First-principles data

* KBaAs (potassium barium arsenide) (space group P-62m, no. 189): N12 (remark: without LO-TO splitting) highest phonon wavenumber at q = 0 (without LO–TO splitting) 164 1/cm
* HfTi2Cr2N5 (hafnium titanium chromium nitride) (space group R-3m, no. 166): DFT (PBEsol) (remark: not the ground state) average DOS within approximately ±0.4 eV of the Fermi level 0.378 states/eV per atom, spin polarisation of the electronic states near the Fermi level -8.34 %, largest single-site spin moment (m_max) 1.870 μ_B
* C6H8O2 (space group C2/c, no. 15), at 2 gigapascals: r²SCAN+rVV10 atomic volume 7.7 Å3/atom; vs experiment: C6H8O2 (C2/c) at ambient pressure: volume 9.31 Å³/atom (150 K, diffraction)
* CuBiO2 (copper bismuth oxide) (space group P2_1/m, no. 11), (001)-plane biaxial strain: -1.5%: PET-OMAD-S (machine-learned potential) atomic volume 15.8 Å3/atom
* RbAgPtF6 (rubidium silver platinum fluoride) (space group P312, no. 149): PET-MAD-S 1.6 (machine-learned potential) E_f -1.91 eV/atom
* CrGeAl2 (space group I4/mmm, no. 139), at 15 gigapascals: DFT (PBEsol) theoretical bandgap 0.00 eV
* Cu4Cd2HfSnS8 (space group Amm2, no. 38): DFT (PBEsol) atomic volume 20.7 Å3/atom
* Zr6NiIn2 intermetallic (space group P-62m, no. 189): r2SCAN meta-GGA E_f -0.33 eV/atom
* YMn2Co2 intermetallic (space group I4/mmm, no. 139): PBEsol+DMFT theoretical bandgap 0.00 eV
* InBi intermetallic (space group P-6m2, no. 187), -2% uniaxial strain parallel to [0001]: r2SCAN meta-GGA (remark: doubtful: the k-mesh, or the interpolation on it, may be too coarse) average DOS within approximately ±0.2 eV of the Fermi level 0.524 states/eV per atom, energy relative to the unstrained structure 1.882 meV atom⁻¹, uniaxial stress (tension positive) -0.675 GPa
* ZrSe2 (zirconium selenide) (space group Pca2_1, no. 29): DFT (PBEsol) (remark: doubtful) mean clamped-ion dielectric constant 17.45, zero-frequency electronic refractive index (directional average) 4.178
* stannite-type Cu2CdSnTe4, +1.5% uniaxial strain parallel to [100]: r2SCAN meta-GGA atomic volume 30.4 Å3/atom
* C6H8I4Hg2N2 (space group P-1, no. 2), at 8 gigapascals: r²SCAN+D3(BJ) a 3.927 Å, b lattice parameter 7.470 Å, c 10.37 Å, theoretical density 5.800 g/cm³, mean NN distance 1.556 Å, shortest bond length from C to its first coordination sphere 1.082 Å
* ScAgNiGa intermetallic (space group P6_3mc, no. 186): HSE06 hybrid DFT average DOS within approximately ±0.2 eV of the Fermi level 0.361 states/eV per atom
* CaLaGa4 (space group F-43m): DFT (PBEsol) theoretical bandgap 0.00 eV
* TaS2H (space group R3m): HSE06+D3(BJ) electron band mass 0.58 m_0
* Ne (space group Fm-3m, no. 225): HSE06+BSE (remark: doubtful: the result may owe much to the strain of another method's geometry) lowest direct exciton binding energy 3.925 eV, 589 nm refractive index with excitonic contributions included 1.163; vs experiment: Ne (Fm-3m): exciton binding 4.22 eV (by optical transmission, on a film)
* Fe8Co3Pt2Ni3 intermetallic (space group Amm2, no. 38), (100)-plane biaxial strain: +1.6%: DFT (PBEsol) atomic volume 11.8 Å3/atom
* PdAg3Au3In5 (space group P3m1): r2SCAN meta-GGA atomic volume 21.7 Å3/atom
* Cs3ClBr2 (space group P-3m1, no. 164): DFT (PBEsol) wavenumber of the lowest-lying optical phonon at the Brillouin zone centre (negative if imaginary) 38.13 1/cm, mean clamped-ion dielectric constant 2.610, zero-frequency electronic refractive index (directional average) 1.615, ne − no 0.000
* SrSc2S3O (space group Cmc2_1, no. 36), (001)-plane biaxial strain: +1.5%: HSE06 hybrid DFT longest Sr bond length in the first coordination shell 3.239 Å, ε⊥ (normal to the (001) plane) -0.878 %
* ScInSi2O7 (space group Imma), -1% biaxial strain in the (001) plane: r2SCAN meta-GGA electron band mass 0.52 m_0
* In2Al2PSb3 (space group P-4m2, no. 115): DFT-LDA (remark: doubtful: the gap is so narrow that the bands may be inverted) directional harmonic mean hole mass ⟨1/mh*⟩⁻¹ 0.068 m_0
* HfWMn4 intermetallic (space group F-43m, no. 216), lattice parameters set to TiWMn4 values: HSE06 hybrid DFT average DOS within approximately ±0.2 eV of the Fermi level 0.657 states/eV per atom
* GeSeS (space group P2/m, no. 10): TASK (remark: doubtful: the gap is so narrow that the bands may be crossed or inverted) theoretical min. direct gap 0.508 eV
* In3GaN4 (indium gallium nitride) (space group R-3m, no. 166), at 7.5 gigapascals: PET-OMat-S+D3(BJ) (machine-learned potential) atomic volume 11.5 Å3/atom
* RuO2 (ruthenium oxide) (space group C2/m, no. 12), (001)-plane biaxial strain: -0.5%: MACE-MPA-0 (machine-learned potential) energy relative to the unstrained structure 0.346 meV atom⁻¹, mean biaxial stress (tension positive) -0.942 GPa
* BaGeAs2O8 (space group C2/m, no. 12), (001)-plane biaxial strain: +0.8%: HSE12 theoretical min. direct gap 5.564 eV, 50th-percentile optical transition energy 12.82 eV
* MgPb3SnTe5 (space group R3m), R3m order with 7% unlike pairs: GAM (remark: doubtful: it includes the strain energy of another functional's geometry) E_f -0.22 eV/atom
* UIrSi (uranium iridium silicide) (space group Pnma, no. 62): DFT (PBEsol) longest U bond length in the first coordination shell 3.384 Å
* HfTiCoIn intermetallic (space group P4mm, no. 99), -1% uniaxial strain parallel to [110]: r2SCAN meta-GGA magnetic moment per atom 0.36 μ_B/atom
* In3Ga2P2Bi3 (space group R3m, no. 160), lattice parameters set to In3Ga2P2Sb3 values: HSE06 hybrid DFT theoretical bandgap 0.00 eV